Simulation summary

[r²SCAN] ZnS2O7 (C2/c): mean atomic volume = 12.7 Å³/atom
[r²SCAN] Ga-jadeite (GaNaSi2O6): mean atomic volume = 10.4 Å³/atom [measured: volume = 10.44 Å³/atom (296 K, diffraction)]
[r²SCAN] La3Sb2Te4 (P21/m), no spin: mean atomic volume = 31.9 Å³/atom
[r2SCAN+U] Mn2GeO6 (P42/mnm): mean atomic volume = 9.3 Å³/atom
[r2SCAN+U] Cr2Ni3O8 (R-3m): mean atomic volume = 10.5 Å³/atom
[HSE] TlBiF6 (R-3m): mean atomic volume = 19.0 Å³/atom
[GGA-PBE] monoclinic YO2H: mean atomic volume = 11.3 Å³/atom
[r²SCAN] Sr2CaRuO6 (P21/c): mean atomic volume = 13.6 Å³/atom